DFT results

zinc-blende aluminum arsenide, uniaxial strain ε = -1.5% along [111] by DFT-PBEsol -> cell parameter a 5.666 Å, mass per unit volume 3.723 g/cm³, mean NN distance 2.442 Å, shortest As–neighbor distance in the first coordination shell 2.442 Å, first-shell As bond distance (max.) 2.457 Å, strain averaged over the two transverse directions 0.330 %; vs experimental value: unstrained AlAs (zincblende, F-43m): a = 5.661 Å (298 K), density 3.76 g/cm³
monoclinic InGaAl2O6 in Cm, uniaxial strain ε = -1% along [100] by DFT-PBEsol -> cell parameter a 12.22 Å, cell length b 3.082 Å, c 5.877 Å, mass per unit volume 5.151 g/cm³, mean NN distance 1.851 Å, shortest In–neighbor distance in the first coordination shell 2.101 Å
monoclinic manganese(II) tungstate in P2/c, +3% biaxial strain parallel to (100) by DFT-PBEsol -> cell parameter a 4.606 Å, cell length b 5.893 Å, c 5.126 Å, mass per unit volume 7.229 g/cm³, mean NN distance 1.897 Å, shortest W–neighbor distance in the first coordination shell 1.808 Å; vs experimental value: MnWO4 (P2/c): a = 4.824, b = 5.75, c = 4.99 Å (on the paper's own axes); unstrained MnWO4 (huebnerite, P2/c): density 7.15 g/cm³
orthorhombic ordered W0.75Mo0.25Se2 in Pmm2, uniaxial strain ε = +1.5% along [010] by PBE+D3(BJ) -> cell parameter a 3.278 Å, cell length b 12.96 Å, c 5.678 Å, mass per unit volume 8.803 g/cm³, mean NN distance 2.535 Å, shortest W–neighbor distance in the first coordination shell 2.531 Å